1. SnO in Pmn21: PET-OMAD-S+D3(BJ) (machine-learned potential) volume per atom 17 A^3/atom; vs experiment: SnO (P4/nmm): volume 17.48 Å³/atom (diffraction)
2. matlockite-type BiOCl: vdW-DF-cx volume per atom 18 A^3/atom; vs experiment: volume 18.59 Å³/atom (diffraction)
3. cubic InN in F-43m, No. 216: RPBE volume per atom 17 A^3/atom; vs experiment: InN (P63mc): volume 15.39 Å³/atom (diffraction)
4. monoclinic ordered Mg0.5Zn0.5SiO3 in Cm, No. 8: MACE-MPA-0 (machine-learned potential) volume per atom 10 A^3/atom
5. InGaP2 in Pmn21: PBE+D3(BJ) volume per atom 23 A^3/atom
6. tetragonal WTiO4 in I-4m2, No. 119: CHGNet 0.3.0 (machine-learned potential) (remark: doubtful: it relaxed to a cell whose proportions differ from the given one's by over 8%) volume per atom 13 A^3/atom
7. trigonal Zn6SeS2Te3 in P31m, No. 157: GGA-PBEsol volume per atom 24 A^3/atom
8. B3 BeTe: revPBE volume per atom 23 A^3/atom
9. trigonal PtZnSi2 in P-3m1, No. 164: DFT-LDA volume per atom 16 A^3/atom
10. zircon-type BNbO4: GGA-PBE volume per atom 9 A^3/atom; vs experiment: volume 8.81 Å³/atom (diffraction)
11. alpha-Zr in P63/mmc, No. 194: PET-OMAD-S (machine-learned potential) volume per atom 22 A^3/atom; vs experiment: volume 23.28 Å³/atom (diffraction)
12. cubic perovskite KMnF3 in Pm-3m: PET-OMat-S+D3(BJ) (machine-learned potential) volume per atom 15 A^3/atom; vs experiment: volume 14.70 Å³/atom (298 K, diffraction)
13. rhombohedral ordered PbS0.8Se0.2 in R-3m, No. 166: GGA-PBEsol volume per atom 26 A^3/atom
14. CuFeI4 in P2/m: rev-vdW-DF2 volume per atom 30 A^3/atom
15. Mo4Ag in Fmmm: EAM (force field) volume per atom 16 A^3/atom
16. trigonal Al2O3 in P3121, No. 152: PET-OMAD-S (machine-learned potential) volume per atom 12 A^3/atom; vs experiment: Al2O3 (R-3c): volume 8.47 Å³/atom (300 K, diffraction)
17. monoclinic ordered CsGeCl1.5Br1.5 in Cm, No. 8: DFT-LDA volume per atom 29 A^3/atom
18. tetragonal SrHfBi4Sb2 in P-4m2, No. 115: PET-OMat-S (machine-learned potential) volume per atom 30 A^3/atom
19. AlCu in P-6m2: EAM (force field) (remark: doubtful: it relaxed to a cell whose proportions differ from the given one's by over 8%) volume per atom 14 A^3/atom; vs experiment: AlCu (C2/m): volume 14.03 Å³/atom (diffraction)
20. rhombohedral GaInS3 in R-3, No. 148: revPBE+D3(BJ) volume per atom 20 A^3/atom
21. orthorhombic Ti2ZnSi in Pmmm, No. 47: PET-OMat-S (machine-learned potential) volume per atom 15 A^3/atom
22. InAlS3 in R32: PET-OMAD-S (machine-learned potential) volume per atom 19 A^3/atom
23. orthorhombic CaSeO3 in Pnma, No. 62: GGA-PBE volume per atom 15 A^3/atom
24. In3P2As in I-4m2: GGA-PBE volume per atom 27 A^3/atom
25. cubic NaSbSe2 in Fd-3m, No. 227: GGA-PBE volume per atom 26 A^3/atom
26. B-type Sc2O3: GGA-PBEsol volume per atom 11 A^3/atom; vs experiment: Sc2O3 (Ia-3): volume 11.89 Å³/atom (296 K, diffraction)
27. cubic Ca2HfGeO6 in Fm-3m, No. 225: GGA-PBE volume per atom 12 A^3/atom
28. monoclinic ordered Al0.25In0.125Ga0.625As in Cm, No. 8: r²SCAN volume per atom 23 A^3/atom
29. Hf2Nb4B5 in C2: PET-OMat-S (machine-learned potential) volume per atom 14 A^3/atom
30. orthorhombic ordered Ba0.5Sr0.5SiN2 in Cmc21, No. 36: GGA-PBEsol volume per atom 14 A^3/atom
31. tetragonal ordered SrZr0.5Ti0.5O3 in I4/m, No. 87: PET-MAD-S 1.6 (machine-learned potential) volume per atom 13 A^3/atom
32. cubic ordered Sn0.375Si0.125Ge0.5 in P-43m, No. 215: GGA-PBEsol volume per atom 27 A^3/atom